Computed values

Calculations on Cu2MnSn3O8 (space group R-3m) with r²SCAN+U (remark: the magnetic order is undecided) yield a magnetization M of 0.00 μB/atom. With r2SCAN, we obtain for monoclinic N₅Ta₂V (space group C2/m, no. 12) a magnetization M of 0.00 μB/atom. Calculations on trigonal C₂Mn₃MoSi₂ (space group P3m1, no. 156) with r2SCAN yield a calculated band gap Eg of 0.00 eV. Calculations on tetragonal Ba₃La₂Sb₄ (space group I4/mmm, no. 139) with r2SCAN yield a ΔHf of -1.12 eV atom⁻¹. With r²SCAN+rVV10, we obtain for monoclinic Ag₂CoGe₂Te₅ (space group P2₁, no. 4) a largest atomic magnetic moment of 1.11 Bohr magnetons, a net magnetization of 0.05 T, a magnitude of the spin polarization at the Fermi level of 100 % and an energy of the lowest non-ferromagnetic order relative to the ferromagnetic state of 6 meV per magnetic atom. With r2SCAN, we obtain for triclinic Al₂NbO₅ (space group P1̄, no. 2) a largest atomic magnetic moment of 0.42 Bohr magnetons, a net magnetization of 0.00 T and an energy of the lowest non-ferromagnetic order relative to the ferromagnetic state of -7 meV per magnetic atom. Experimentally, AlPO4 (phase not stated) has a density of 2.6 g/cm³ (298 K). Calculations on monoclinic aluminium phosphate (AlPO₄) (space group P2₁/c, no. 14) with r2SCAN yield a calculated density of 3.23 g/cm³, an energy above the convex hull of competing phases of 42 meV per atom and a cohesive energy of 5.87 eV atom⁻¹. Calculations on tetragonal AuCoCu₂GeRe (space group P4/nmm, no. 129) with r2SCAN yield a ΔHf of 0.06 eV atom⁻¹. With r2SCAN, we obtain for monoclinic CaCuS₂Sn (space group Pm, no. 6) (spin polarization neglected) a calculated density of 4.41 g/cm³, a cohesive energy of 4.14 eV atom⁻¹ and an electronic density of states at the Fermi level N(EF) of 0.065 per eV per atom. Calculations on tetragonal Ba₃O₁₂Ta₄ (space group P4/mmm, no. 123) with r2SCAN yield an average volume per atom of 13.9 Å³/atom. Experiment gives Al2Se3 (Cc) a band gap of 3.1 eV. Calculations on Al2Se3 (space group Cc) with HSE06 yield a calculated band gap Eg of 2.90 eV. With r²SCAN+rVV10, we obtain for the (110) surface of Sr2PbTeSe2 (space group I4/mmm) a γ_surf of 0.43 J/m^2. Calculations on hexagonal SnSrZn (space group P6₃/mmc, no. 194) with r2SCAN yield a calculated density of 5.33 g/cm³, an energy above the convex hull of competing phases of -47 meV per atom, a cohesive energy of 2.78 eV atom⁻¹ and an electronic density of states at the Fermi level N(EF) of 0.13 per eV per atom. With r2SCAN, we obtain for trigonal Al₄C₂Si (space group P3m1, no. 156) a ΔHf of -0.07 eV atom⁻¹. Calculations on cubic Ag₂O₂Se (space group P2₁3, no. 198) (spin polarization neglected) with HSE06 yield an average volume per atom of 17.9 Å³/atom. With r2SCAN, we obtain for La2CuSiN4 (space group P21/m) a ΔHf of -1.00 eV atom⁻¹.